Formula  Space group  System  Method  Remark  Computed band gap [eV]  measured
alpha-MoNiO4  -  -  HSE06  -  4.17  band gap = 2.2 eV
MgCdGe  F-43m  -  WC  -  0.00  -
A15 GeMo3  -  pressurized to 6 GPa  PBEsol  -  0.00  GeMo3 (A15, Pm-3n) at ambient pressure: band gap = 0 eV (a metal, no gap)
trigonal GaIn7S4Se4  P3m1  +1.5% strain along the [0001] axis, no transverse cell relaxation  rev-vdW-DF2  -  0.50  -
Ta5Mn4Ir  P4/mmm  -  HSE06  -  0.00  -
monoclinic RuV10  C2/m  (001) plane strained biaxially by +2%  r²SCAN  -  0.00  -
C6H12N2O8  P-1  at 4 GPa  HISS  -  6.50  -
monoclinic C8H18N2Te4  C2/m  (100) plane strained biaxially by +1.5%  r²SCAN+D3(BJ)  -  0.90  -
monoclinic CdCuGaS3  Cm  -  LDA  doubtful: the gap is so narrow that the bands may be crossed or inverted  0.12  -
hexagonal As2La2Pt  P63/mmc  (0001) plane strained biaxially by +1.5%  HSE06  -  0.00  -
orthorhombic Rh4TiZr3  Pmmm  -  WC  -  0.00  -
monoclinic In2S3  Cc  -  HSE06  -  2.72  In2S3 (I41/amd): band gap = 2.12 eV (powder, optical characterisation)